crystal; symmetry; case; method; result; experiment
Mn3Fe; Pmmm; -; r2SCAN+rVV10; net magnetic moment μ 1.38 Bohr magnetons per atom; -
Zn4B6O13; I-43m; -; r2SCAN+rVV10; "shear modulus 94 GPa; E 244 GPa"; -
Pd3Ge; I4/mcm; -; r2SCAN+rVV10; V/N 14.7 Å^3/atom; -
Mn5Ir; Cmmm; -; DFT (r2SCAN); a* − b* -1.2; -
Zn3BeS4; I-42m; temperature: 300; Boltzmann equation in the hybrid HSE06; "direction-averaged lattice thermal conductivity κ_lat at 300 K from the HSE06 phonon BTE 18.70 W/m·K; smallest eigenvalue of the HSE06 κl tensor at 300 K 18.2 W/m·K; ratio of maximum to minimum directional lattice thermal conductivity at 300 K from the Boltzmann transport equation with HSE06 1.08; avg. phonon linewidth/frequency (300 K, BTE, HSE06) 0.74 %; relative coherence contribution to the lattice thermal conductivity at 300 K (BTE, HSE06) 0.54 %"; -
Sc3AlB4; P-6m2; -; DFT (r2SCAN); bulk modulus K 139 GPa; -
SbSiTe3; R3m; -; r2SCAN+rVV10; formation energy from the elements 0.01 eV/atom; -
La2CdO; Cmcm; -; DFT (r2SCAN); V/N 23.8 Å^3/atom; -
BaGdCuO2(BO3); P4bm; -; DFT (r2SCAN); "mass density 6.70 g/cm3; decomposition energy (negative if stable) -3 meV atom⁻¹; cohesive energy of the solid 6.09 eV/atom"; -
Fe3Ga2; R-3m; -; DFT (r2SCAN); "mass density 7.44 g/cm3; decomposition energy (negative if stable) 64 meV atom⁻¹; cohesive energy of the solid 3.99 eV/atom; N(EF) 0.48 per eV per atom"; -
PmCuOSe; P4/nmm; -; DFT (r2SCAN); V/N 17.3 Å^3/atom; -
Cu2Ag7; I4/mmm; -; DFT (r2SCAN); "mass density 10.18 g/cm3; decomposition energy (negative if stable) 35 meV atom⁻¹; cohesive energy of the solid 3.06 eV/atom; N(EF) 0.27 per eV per atom"; -
InAlTe3; Cc; -; r2SCAN+rVV10; "mass density 5.13 g/cm3; decomposition energy (negative if stable) -1 meV atom⁻¹; cohesive energy of the solid 3.25 eV/atom"; -
ZnAl2Si; P4/mmm; (212) face; r2SCAN+rVV10; vacuum work function 4.19 eV; -
CaAl2Si2; P-3m1; -; time-dependent r2SCAN; position of the main maximum of −Im(1/ε) in TD-DFT 15.0 eV; -
quaternary Heusler MnCoNiSn; -; -; DFT (r2SCAN); bulk modulus K 154 GPa; -
Sc5GeTe5; C2/m; -; r2SCAN+rVV10; computed E_gap 0.00 eV; -
NiTa8C4S8; R-3m; -; DFT (r2SCAN); net magnetic moment μ 0.08 Bohr magnetons per atom; -
wurtzite AlAs; P63mc; -; G0W0 from r2SCAN; "Nv*K* (holes, G_0W_0) 0.8; mh* (G0W0, lightest direction) 0.51 m_0; G0W0 hole effective mass along the heaviest direction 1.05 m_0; assured hole complexity factor (G0W0) 0.8; assured hole DOS mass mdh from single-shot GW 0.55 m_0"; -
TlZnAsO4; P21; -; Meep, on r2SCAN with the gap of HSE06; metalens zone efficiency at 365 nm 54.1 %; -
Sc2SiS; I4_1/amd; (100) face; DFT (r2SCAN); vacuum work function 4.08 eV; -
MgHgTe2; I-42d; -; hybrid DFT (HSE06); net magnetic moment μ 0.00 Bohr magnetons per atom; -
KLi4Pb8; I4/mmm; -; r2SCAN, with independent particles; "k (film, λ = 365 nm) 3.29; optical constant n of the film at a wavelength of 365 nm 1.59"; -
Nd2PdGe3; Pmm2; -; DFT (r2SCAN); "mass density 7.66 g/cm3; decomposition energy (negative if stable) 37 meV atom⁻¹; N(EF) 0.36 per eV per atom"; -
KOsF6; R-3; -; DFT (r2SCAN); formation energy from the elements -2.41 eV/atom; -
Sc4SiTe3; P2/c; -; r2SCAN+rVV10; formation energy from the elements -1.25 eV/atom; -
Y3Co2Ge7; Cmmm; (100) face, treated as non-magnetic; DFT (r2SCAN); vacuum work function 4.11 eV; -
AgCd2GaS4; Pmn2_1; -; r2SCAN+rVV10; "κL along a at 300 K (BTE, r2SCAN) 1.80 W/m·K; κph(300 K) parallel to b from the Peierls–Boltzmann equation at the r²SCAN level 1.62 W/m·K; lattice thermal conductivity along the c axis at 300 K (BTE, r2SCAN) 1.89 W/m·K; κ-weighted median phonon MFP (r2SCAN, BTE, 300 K) 64.9 nm; Tr(κL)/3 of the isotopically pure material at 300 K (BTE, r2SCAN functional) 1.78 W/m·K; relative weight of four-phonon processes in the scattering of heat-conducting phonons at 300 K from r2SCAN with van der Waals interactions 26.8 %"; -
Mn3WO6; R-3; -; DFT (r2SCAN); "largest atom-resolved magnetic moment 4.04 μ_B; μ_0M_s 0.00 T; energetic preference for ferromagnetism over the lowest-lying alternative ordering -33 meV per magnetic atom"; Mn3WO6 (Ni3TeO6-type, R3): ordered moment 4.4 μB (for Mn, 5 K, neutron powder diffraction)
beta-RhBi2; -; -; r2SCAN+D4; formation energy from the elements -0.20 eV/atom; -
NaSbTe2; R-3m; (10-17) face; r2SCAN+rVV10; E_surf 0.38 J m⁻²; -
La2NF; R-3m; -; r2SCAN, for the best-conducting or the mean polarisation; lowest plasmon resonance energy (max-conductivity or avg. polarization) 2.68 eV; -